First-principles data

formula & symmetry & case & theory & result & lab value \\
\hline
cubic Cd$_{4}$As$_{2}$I$_{3}$ & Pa$\bar{3}$ & at the r2SCAN+rVV10 geometry & HLE17 & calculated direct gap E$_{g}$^dir 1.74 eV & - \\
Heusler Ru2TiSn & Fm-3m & - & PBE+D3 & lattice constant a 6.229 Å & - \\
hexagonal NbCo$_{3}$ & P6$_{3}$mc & - & rev-vdW-DF2 & lattice constant a 4.678 Å; c-axis length 15.321 Å & - \\
AlB2-type YB$_{2}$ & - & - & MACE-MPA-0 (a learned potential that was trained on PBE), at its own relaxed structure and not DFT's & atomic volume 11.9 Å^3/atom & volume 12.12 Å³/atom (diffraction) \\